Computed values

formula	symmetry	theory	formation energy per atom [eV per atom]	experimental value
cubic BaCl2	Fm-3m	r2SCAN	-2.95	BaCl2 (Pnma): formation enthalpy -858.5 kJ/mol (298 K, experimental value from the JANAF tables)
Au2 Hf1 In1	Fm-3m	r2SCAN	-0.45	-
SbI3 (antimony triiodide)	R-3c	r2SCAN+rVV10	-0.30	SbI3 (R-3): formation enthalpy -24 kcal/mol (298 K)
Ca1 Hf1 Rh2	Fm-3m	r2SCAN	-0.64	-
Sc2HfMo	Fm-3m	PBEsol	0.31	-
B1 Be4 N1	I4_1/amd	r2SCAN	-0.34	-
CsCl-type AuZn	-	r2SCAN	-0.22	formation enthalpy -46.1 kJ/mol (298 K)
Al2 B1 La1 Ru2	P4/mmm	r2SCAN+rVV10	-0.67	-